* Co3Al2Si in P4/mmm: MACE-MPA-0 (machine-learned potential) (remark: without LO-TO splitting) highest Γ-point phonon frequency 370 cm⁻¹
* Co2PdAl3 in P4/mmm, (110) surface, 7.9 Å film: HSE12s (remark: doubtful: the cells may be in different spin or electronic states, so their differences needn't come from the stated change) density of electronic states g(E) within roughly 0.2 eV on either side of the Fermi level 0.315 states/eV per atom, spin polarization near EF -5.92 %, maximum site-projected spin moment 1.927 μB
* Au2 Ga2 Sn1 (0001) surface in P6_3/mmc, no. 194, 6.4 Å film: hybrid DFT (HSE06) (remark: doubtful: it includes the strain energy of another functional's geometry) γ_surf 0.78 J/m2
* Al1 In2 N3 in R3, no. 146, C_N defect (site 2 of 4), 1 in 24: TASK total magnetic moment per cell 1 μB, maximum site-projected spin moment 0.280 μB
* H6 Li2 Pt1 (111) surface in Fm-3m, no. 225, 3.8 Å film: hybrid DFT (HSE06) conduction band minimum below the vacuum level 2.07 eV
* Rb2 S1 Sb2 Se3 in P1, no. 1, I_Se defect (site 1 of 3), 1 in 12: MS-B86bl (remark: doubtful: it includes the strain energy of another functional's geometry) substitutional energy 0.39 eV
* CuFeCoGe2 in Pmma, Li substituting for Cu, 12.5% Li: r2SCAN+rVV10 density of electronic states g(E) within roughly 0.4 eV on either side of the Fermi level 0.548 states/eV per atom
* Al4 Au1 Pd1 Y2 in Amm2, no. 38: DFT (PBEsol) density of electronic states g(E) within roughly 0.4 eV on either side of the Fermi level 0.298 states/eV per atom
* GdZnAsO in P4/nmm: DFT (PBEsol) lattice constant a 3.934 Å, lattice parameter c 8.782 Å, calculated density 7.661 g cm⁻³, nearest-neighbor distance averaged over all atoms 2.400 Å, min. internuclear distance 2.265 Å; vs expt.: a = 3.976, c = 8.892 Å (single crystal, single-crystal X-ray diffraction)
* Au1 Hg4 In2 Li1 S8 in Pm, no. 6: hybrid DFT (HSE06) calculated density 6.187 g cm⁻³, nearest-neighbor distance averaged over all atoms 2.456 Å, lattice constant a 6.735 Å, b 8.362 Å, lattice parameter c 7.112 Å, interaxial angle β in the conventional cell 90.24 degrees
* Al1 Ca1 Cu2 (11-20) surface in R-3m, no. 166, 12.6 Å film: DFT (PBEsol) γ_surf 1.32 J/m2
* CaNiN in P42/mmc, Cu substituting for Ni, 1 in 8: MS-PBEl (remark: doubtful) total magnetic moment per cell 2.626 μB